Computed values

When the (11-20) surface of wurtzite aluminium arsenide in P6_3mc (16.0 Å thick layer) is calculated with PBEsol, the average distance from each atom to its closest neighbor is 2.443 Å, the film thickness t from the outermost nuclear positions is 14.46 Å and the min. internuclear distance is 2.406 Å. We ran r2SCAN on the (100) surface of tetragonal SrTiO3 in I4/mcm (8.3 Å film) and found that its γ_surf is 1.2 J/m². We ran PBE on a nanosheet of gold thallium iodide (AuTlI4) in P2_1/c (2-layer) and found that its ionization energy is 5.8 eV. We ran PET-OMat-S (machine-learned potential) on the (101) surface of La2Cu2In intermetallic in P4/mbm (5.3 Å thick layer) and found that its γ_surf is 0.9 J/m². We ran r2SCAN on MgTi2O4 in I41/amd and found that its unit-cell edge length a is 5.984 Å and its unit cell dimension c is 8.462 Å. We ran PBEsol on a neutral Nb-on-Ti antisite defect (NbTi) in TiNbAl6 intermetallic in Cmmm (48-atom supercell, elemental reference states) (remark: doubtful: it includes the strain energy of another functional's geometry) and found that its formation enthalpy is -0.1 eV. When ZrSiC2 in R3m is calculated with r2SCAN, the calculated largest energy gap near the Fermi level is 1.279 eV and the calculated E_LUMO − E_HOMO is 1.279 eV. When the (10-10) surface of hcp scandium (14.4 Å thick layer) is calculated with PBE, the calculated bandgap energy is 0.0 eV. As measured, bulk Sc (P63/mmc) has a band gap of 0 eV (a metal, no gap).